| Crystal | Symmetry | System | Method | Remark | Result | experiment |
|---|---|---|---|---|---|---|
| InAlO3 | R3c | neutral O vacancy, 40-atom cell | PBEsol | - | mean outward shift of the defect site's first shell of neighbours -0.025 Å; largest shift of a host atom 0.405 Å | - |
| In4AlGaP3As3 | Cm | - | PET-OMat-S (machine-learned potential) | - | formation energy -0.28 eV per atom | - |
| PtNiAl2 | Pmn21 | - | PET-OMat-S (machine-learned potential) | without LO-TO splitting | highest zone-center phonon 342 cm⁻¹ | - |
| In4GaAlN6 | Cm | (010) face, film thickness 15.3 Å | PBEsol | - | ionization energy 5.28 eV | - |
| ordered Hf0.75Ti0.25 | Imm2 | - | PBEsol | - | density of states within about 0.4 eV of the Fermi level 1.026 states/eV per atom; Drude plasma energy (mean over directions) 3.903 eV; resistivity times mean free path, ρλ (mean over directions) 13.54 10⁻¹⁶ Ω m²; energy of mixing from Hf and Ti in the P63/mmc structure 29.35 meV/atom | - |
| ordered Ta0.8Nb0.2C | R-3m | B_C center (site 2 of 3), x_B = 20% | PBEsol | - | density of states within about 0.4 eV of the Fermi level 0.318 states/eV per atom | - |
| ordered Cd0.25Zn0.75O | P3m1 | - | RPBE | - | calculated widest gap near the Fermi level 0.388 eV; calculated gap between filled and empty levels 0.388 eV | Cd0.25Zn0.75O (alloy, P63mc): band gap 2.46 eV (film, near-band-edge luminescence) |
| ordered In0.5Ga0.5S0.25Se0.75 | P3m1 | - | PBE+D3(BJ) | - | calculated band gap 0.44 eV | - |
| SrFCl | P63/mmc | (11-20) surface, 4.1 Å film | PBE+D3 | doubtful: it includes the strain energy of another functional's geometry | surface energy 0.63 J/m² | - |
| LiAlF4 | - | (110)-oriented slab, thickness ~9 Å, Cl replacing the outermost F atoms | HSE06@PBE | - | ionization energy 9.24 eV | - |
| TaPbSe2 | P-6m2 | (11-20) surface, 8.5 Å film | LDA | - | surface energy 1.09 J/m² | - |
| ordered AlAs0.5P0.5 | P-4m2 | - | PET-OMAD-S (machine-learned potential) | - | energy of mixing from AlP and AlAs in the F-43m structure 5.104 meV/atom | - |
| L10 NiFe | P4/mmm | - | PBE | - | density of states within about 0.2 eV of the Fermi level 0.593 states/eV per atom; mean Fermi velocity 4.934 10⁵ m/s; spin polarisation near the Fermi level -40.41 %; largest spin moment on one atom 2.628 μB | NiFe (alloy, Fm-3m): ordered moment 2.6 μB (for Fe, neutron diffuse scattering) |
| Ta2Nb5WC2N6 | I4mm | - | PET-OMAD-S (machine-learned potential) | doubtful: the cell and its end members may not have kept one structure | energy of mixing from TaNb3CN3 and TaW3CN3 in the P4mm structure 31.19 meV/atom | - |
| marcasite-type RuSb2 | - | - | LAK | doubtful: it includes the strain energy of another functional's geometry | formation energy -0.24 eV per atom | formation enthalpy -50.39 kJ/mol (powder, high-temperature direct synthesis calorimetry) |
| ZnSnAs2 | P3m1 | V_Sn^{0} center, 36-atom supercell, elemental reference states | PBE | - | formation energy 2.62 eV | - |
| CrSi2 | I4/mmm | (110) face, film thickness 10.8 Å | PBE | doubtful | density of states within about 0.2 eV of the Fermi level 0.619 states/eV per atom | - |
| cubic Ti2C | - | - | PBEsol | - | density of states within about 0.4 eV of the Fermi level 0.521 states/eV per atom | - |
| Mg2Zn2S3Se | P3m1 | (11-20) surface, 7.9 Å film | WC | - | surface energy 0.55 J/m² | - |
| BiSb3Se2Te4 | Cm | isolated sheet, N = 3 layers | RPBE+D3 | doubtful | ionization energy 4.39 eV | - |
| ordered In0.4Al0.6P0.6As0.4 | R3m | (11-20) face, film thickness 8.1 Å | LAK | - | ionization energy 5.79 eV | - |
| Al3N2As | Imm2 | (100) face, film thickness 9.9 Å | PBEsol | - | ionization energy 5.21 eV | - |
| Ti4NbN5 | C2/m | - | PBE | - | lattice constant a 10.06 Å; lattice constant b 3.026 Å; lattice constant c 7.436 Å | - |
| Mn3Sn | P63/mmc | (0001) surface, 8.6 Å film | PBEsol | doubtful: it includes the strain energy of another functional's geometry | surface energy 1.89 J/m² | - |
| Fe3Co2 | - | (0001) film, about 8 Å thick ({111} on the underlying cubic axes) | PBEsol | - | work function 4.40 eV | - |
| Na2PS3 | C2/m | - | HSE06@PBE | - | calculated band gap 3.86 eV | - |
| Ca3Au | Pnma | (100) surface, 7.8 Å film | PBEsol | - | density of states within about 0.2 eV of the Fermi level 0.787 states/eV per atom | - |
| Ru2Ni | P-3m1 | (11-20) face, film thickness 3.9 Å | PBE | doubtful: it includes the strain energy of another functional's geometry | surface energy 2.53 J/m² | - |
| Fe2InSb | P21 | - | PBEsol | - | calculated band gap 0.00 eV | - |
| ordered WS0.75Te1.25 | Cm | - | rev-vdW-DF2 | - | lattice constant a 27.76 Å; lattice constant b 3.393 Å; lattice constant c 5.866 Å; β of the conventional cell 102.1 ° | - |
| Fe2CoNi | P4/mmm | Li_Ni center, x_Li = 25% | LDA | - | lattice constant a 2.823 Å; lattice constant c 5.296 Å; mean distance from the doped site to its 14 nearest neighbours 2.560 Å; change in volume per atom -0.322 % | - |
| InGa5As2P4 | P1 | - | HSE06+D3(BJ) | doubtful: it includes the strain energy of another functional's geometry | energy of mixing from Ga3AsP2 and In3AsP2 in the Cmc21 structure 8.130 meV/atom | - |